Calculated properties

LDA run on AlBN2 (space group R3m, No. 160) finished: ε_∞ (isotropic average) = 4.824, isotropically averaged refractive index n(λ → ∞) = 2.196, signed birefringence (n_ε − n_ω) = -0.011
r²SCAN0 run on Hf2PtNiGe2 (space group P-4m2) finished: calculated minimum direct energy gap = 1.731 eV
rSCAN run on TiNb2N3 (space group I4/mmm) finished: density of electronic states g(E) within roughly 0.2 eV on either side of the Fermi level = 0.466 states/eV per atom
HSE06@PBE run on cubic perovskite CsCdF3 (space group Pm-3m), +2.4% shear strain between [001] and [110] finished: calculated minimum direct energy gap = 6.296 eV
LAK run on InAl2P2As (space group P3m1, No. 156) finished: cell volume per atom = 23.6 Å³ per atom
LDA run on ordered SnS1.25Se0.75 (space group Cm, No. 8), Cm order with 33% unlike pairs (remark: doubtful) finished: CBM effective mass = 0.29 m_0
PET-MAD-S 1.6 (machine-learned potential) run on LiInTe2 (lithium indium telluride) (space group P3m1, No. 156) (remark: without LO-TO splitting) finished: maximum zone-center phonon frequency (no LO-TO splitting) = 369 cm-1
PBE+D3(BJ) run on HfTiTe4 (space group P-3m1) finished: cell volume per atom = 26.8 Å³ per atom
r2SCAN run on PdS (space group P42/mmc) finished: softest optical mode frequency at q = 0 (negative if unstable) = 108.7 cm-1
r2SCAN run on WTi3Si2Ge2 (space group Pm), -3.6% biaxial strain in the (001) plane, other dimensions held finished: calculated band gap E_g = 0.00 eV
LDA run on In2GaSb3 (space group I-4m2, No. 119) (remark: without LO-TO splitting) finished: maximum zone-center phonon frequency (no LO-TO splitting) = 205 cm-1
GLLB-SC run on ilmenite sodium bismuthate finished: calculated minimum direct energy gap = 3.259 eV
PBE run on RuIr (space group P-6m2, No. 187), -3.6% biaxial strain in the (0001) plane finished: cell volume per atom = 13.4 Å³ per atom
PBEsol run on KHV2O6 (space group R3, No. 146) (remark: doubtful) finished: direction-averaged hole mass m_h (harmonic mean) = 4.149 m_0
PW91 run on AuCoAs (space group P-62m, No. 189) finished: net magnetic moment μ = 0.29 μB/atom
GW (G0W0@PBE) run on In4TeSeS2 (space group P3m1, No. 156) finished: calculated band gap E_g = 0.81 eV
AM05 run on ZnCl2 (zinc chloride), sheet finished: electron affinity = 2.91 eV
HSE06@PBE run on ordered Mo0.5W0.5O3 (space group P4mm, No. 99), -3.6% uniaxial strain along [110], other dimensions held (remark: doubtful: the cells may differ in a second way, such as a distortion that only some of them made, so their differences needn't come from the stated change) finished: calculated band gap E_g = 1.31 eV
PBEsol run on CdZnGe2O6 (space group R3, No. 146), on the lattice of CdZnHf2O6 (remark: without LO-TO splitting) finished: maximum zone-center phonon frequency (no LO-TO splitting) = 600 cm-1
PBEsol run on AuCu5Sn6 (space group P-3m1, No. 164), +0.75% uniaxial strain along [0001] finished: density of electronic states g(E) within roughly 0.4 eV on either side of the Fermi level = 0.322 states/eV per atom, E_strained − E_unstrained = 0.363 meV per atom, tension-positive uniaxial stress = 1.009 GPa
PBEsol run on Li2RhAl (space group F-43m) finished: density ρ = 4.497 g/cm^3, ⟨d_NN⟩ = 2.583 angstrom, lattice constant a = 5.966 angstrom, average nearest-neighbor distance at the 8-coordinate Rh site = 2.583 angstrom [experimental value: a = 6.011 Å (diffraction)]
PBEsol run on GdRh3B (space group Pm-3m), -2.4% uniaxial strain along [001] finished: density ρ = 11.11 g/cm^3, ⟨d_NN⟩ = 2.234 angstrom, shortest Rh nearest-neighbour distance = 2.032 angstrom, distance from rhodium to the furthest atom in its first coordination sphere = 2.094 angstrom, avg. transverse strain ε_T = 0.609 %
r2SCAN run on SnFCl (space group P4/nmm) finished: softest optical mode frequency at q = 0 (negative if unstable) = -88.16 cm-1
PBEsol run on RuCuCo (space group P3m1, No. 156) finished: net magnetic moment μ = 0.00 μB/atom
PBE0@PBE run on ordered Cd0.25Zn0.75Te (space group P3m1, No. 156), +2.4% biaxial strain in the (0001) plane, other dimensions held finished: calculated band gap E_g = 2.37 eV
PBE run on ordered In0.5Sc0.5N (space group P3m1, No. 156) (remark: doubtful) finished: direction-averaged hole mass m_h (harmonic mean) = 0.548 m_0
PBE run on TaCoTi (space group P3m1, No. 156), on the lattice of TaCoMo finished: net magnetic moment μ = 0.23 μB/atom
PBE run on Bi4PO4Br (space group C2/m, No. 12) finished: density ρ = 8.419 g/cm^3, ⟨d_NN⟩ = 2.424 angstrom, lattice constant a = 12.76 angstrom, cell parameter along the b axis = 3.898 angstrom, c-axis lattice parameter = 8.223 angstrom, angle between the a and c axes of the conventional cell = 102.9 deg
PW91 run on Ti2CoAuP2 (space group Pmn21, No. 31) finished: density of electronic states g(E) within roughly 0.4 eV on either side of the Fermi level = 0.726 states/eV per atom
PBEsol run on Ti3Ta3Al2C4 (space group P-3m1, No. 164) finished: softest optical mode frequency at q = 0 (negative if unstable) = 59.21 cm-1
PBE run on Mo2Ni9Ga3 (space group P-3m1, No. 164) finished: net magnetic moment μ = 0.00 μB/atom
LDA run on Co4HfZrSi4 (space group Cmmm) finished: density of electronic states g(E) within roughly 0.2 eV on either side of the Fermi level = 0.514 states/eV per atom